Calculated properties

Compound; Symmetry; System; Method; Remark; Result; expt.
SrCa₃Pt₂Pd; R-3m, No. 166; R-3m order with 25% unlike pairs; DFT-r2SCAN; -; atomic volume 25 Å³ per atom; -
In₃AlAs₂Sb₂; Amm2, No. 38; on the lattice of In3AlP2Sb2; DFT-PBEsol; -; calculated band gap Eg 0.0 eV; -
Hf₄ZrTi₃O₄; Cm, No. 8; -; DFT-HSE06; -; mean density of states in a window of roughly ±0.4 eV centred on EF 0.228 states/eV per atom; -
Mg₂PbF₆; P-31m, No. 162; -; DFT-HSE06; -; atomic volume 14 Å³ per atom; -
In2Al5As4P3; R3m; -; DFT-HSE06; -; calculated band gap Eg 1.4 eV; -
CO₂; R-3c, No. 167; -; PET-MAD-S 1.6+D3(BJ) (machine-learned potential); -; atomic volume 14 Å³ per atom; CO2 (Pa-3): volume = 14.82 Å³/atom (150 K, diffraction)
B1 NpSb; -; -; DFT-r2SCAN; -; "mean density of states in a window of roughly ±0.2 eV centred on EF 2.190 states/eV per atom; average electron speed at the Fermi level 0.824 10⁵ m/s; spin polarization ratio near the Fermi energy 95.12 %; maximum atom-resolved spin moment 3.852 μB"; ordered moment = 2.5 μB (NaCl type, for Np)
Mg₃CdSn₂O₆; P4mm, No. 99; -; r²SCAN+rVV10; doubtful: the gap is so narrow that the bands may be crossed or inverted; calculated lowest direct band-gap energy E_dir 1.379 eV; -